DFT results

With DFT (r2SCAN), we obtain for Rb2B9C2N7 in Amm2 a volume of 14.4 Å³ per atom. Calculations on Li3Pd8Pb5 in Pm-3m with r²SCAN+rVV10 yield a volume of 17.5 Å³ per atom. Calculations on Yb2RuH6 in Fm-3m with r²SCAN+rVV10 yield a volume of 9.9 Å³ per atom. With DFT (r2SCAN), we obtain for TbNi3B2 in P6/mmm a volume of 11.1 Å³ per atom. With DFT (r2SCAN), we obtain for CaCu2 in Imma a volume of 18.1 Å³ per atom. Calculations on La2ThGe2 in P4/mbm with DFT (r2SCAN) yield a volume of 28.7 Å³ per atom. Calculations on GdCoGe in Pnma with DFT (r2SCAN) yield a volume of 18.0 Å³ per atom. Calculations on Cs2AgInCl6 double perovskite with r²SCAN+rVV10 yield a volume of 28.3 Å³ per atom. In experiments on it, the volume is 28.68 Å³/atom (213 K, diffraction).